DFT results

SnGeSi4 (P3m1) was studied in optB88-vdW (remark: doubtful: the gap is so narrow that the bands may be inverted), where its hole effective mass mh* harmonically averaged over directions equals 0.154 m_0. Within LDA, rock-salt hafnium nitride (Fm-3m, cubic) (strained +5.4% in shear between [001] and [110]) (remark: without LO-TO splitting) is found to have a highest-frequency Γ mode without LO–TO splitting of 524 cm^-1. Ti3AuN2 (P63/mmc) was studied in r²SCAN, where its heat of formation equals -1.5 eV/atom. tetragonal ordered LiIn0.5Ga0.5Te2 (I-4, tetragonal) was studied in r²SCAN, where its conduction-band effective mass equals 0.27 m_0. Within rSCAN, hexagonal scandium aluminum boride (ScAl2B6) (P6/mmm, hexagonal) is found to have a heat of formation of -0.4 eV/atom. IrNi3 (Pm-3m) was studied in AM05, where its electronic DOS in a window of about ±0.2 eV centered on the Fermi energy equals 1.762 states/eV per atom. trigonal Sr-Zn-Bi compound SrZn2Bi2 (P-3m1, trigonal) was studied in HSE12s, where its bulk modulus equals 40 GPa. tetragonal potassium lithium sulfide (KLiS) (P4/nmm, tetragonal) was studied in LDA, where its volume equals 20 Å3/atom. Within rVV10, trigonal Hf3SSe5 (P3m1, trigonal) (pressurized to 2 GPa) is found to have a volume of 24 Å3/atom. tetragonal Ti-Pd-Zn compound TiPd2Zn3 (P4mm, tetragonal) was studied in HSE, where its calculated electronic band gap equals 0.0 eV. Within GGA-PBEsol, LiLuS2 (I41/amd) is found to have a heat of formation of -1.9 eV/atom. Within GGA-PBEsol, cubic BaNbO3 (pressurized to 5 GPa) is found to have a volume of 13 Å3/atom. Experiment gives BaNbO3 (Pm-3m) at ambient pressure a volume of 13.18 Å³/atom (diffraction). Within HSE, CoCuAl (I4mm) (-3.6% uniaxial strain along [110], other dimensions held) is found to have a calculated electronic band gap of 0.0 eV. monoclinic La3PS2 (C2/m, monoclinic) was studied in GGA-PBEsol, where its electronic DOS in a window of about ±0.4 eV centered on the Fermi energy equals 0.452 states/eV per atom and its largest normal-mode wavenumber at the simulation cell's Brillouin-zone center equals 271.9 cm^-1. monoclinic Sr-Mg-Zn compound SrMg2Zn2 (C2/m, monoclinic) was studied in LAK, where its electronic DOS in a window of about ±0.2 eV centered on the Fermi energy equals 0.592 states/eV per atom. monoclinic fluorine (P21/c, monoclinic) was studied in HSE06+D3(BJ), where its calculated min. direct gap equals 6.666 eV.